| crystal | symmetry | case | functional | remark | result | measured |
|---|---|---|---|---|---|---|
| Zn4MgCaAs4 | #2 | neutral interstitial As, 30-atom cell | PBEsol | doubtful | cell spin magnetic moment 0.377 μB; largest single-site spin moment (m_max) 0.057 μB | - |
| WN | - | (10-10) film, about 8 Å thick | PBE | - | vacuum work function 4.34 eV | - |
| MoZrN2 | #187 | - | r2SCAN | - | cell volume per atom 10.9 Å3/atom | - |
| ordered InSe0.5S0.5 | #186 | 2D sheet, 1 layer | HSE06@PBE | - | calculated electronic band gap 2.51 eV | - |
| TaTiSi2 | #71 | - | PBEsol | - | unit-cell edge length a 3.538 angstrom; unit cell dimension b 4.467 angstrom; c lattice constant 7.493 angstrom | - |
| ZnI2 (zinc(II) iodide) | - | S substitutional on I in a sheet, 1 in 24 | r2SCAN | - | unit-cell edge length a 4.138 angstrom; height difference Δz between the highest and lowest atoms 3.571 angstrom; mean dopant–neighbour distance over the 2 closest atoms 2.285 angstrom; areal strain based on area per atom -1.796 % | - |
| wurtzite CdS | P63mc | (10-10) surface, 3.6 Å film | PBE+D3(BJ) | - | CBM depth below vacuum 3.73 eV | CdS (P63mc): electron affinity = 432 kJ/mol (300 K) |
| ordered TiSi0.5Ge0.5 | #11 | - | PET-MAD-S 1.6 (machine-learned potential) | - | cell volume per atom 15.4 Å3/atom | - |
| tetragonal strontium titanium trioxide | #140 | (100) surface, 11.1 Å film | PBE | - | calculated electronic band gap 2.54 eV | bulk SrTiO3 (perovskite, I4/mcm): band gap = 3.22 eV (single crystal, 8 K, photoluminescence) |
| TlSr | #123 | Ba substitutional on Sr, under +2.4% of biaxial strain in the (001) plane, 1 in 16 | PBEsol | - | D(E) averaged from about 0.4 eV below to about 0.4 eV above E_F 0.589 states/eV per atom | - |
| GaAgNBr | #160 | (11-20) surface, 10.0 Å film | r2SCAN | - | valence band maximum below the vacuum level 6.38 eV | - |
| PdPtSi2 | #11 | - | PET-OMat-S (machine-learned potential) | - | cell volume per atom 15.2 Å3/atom | - |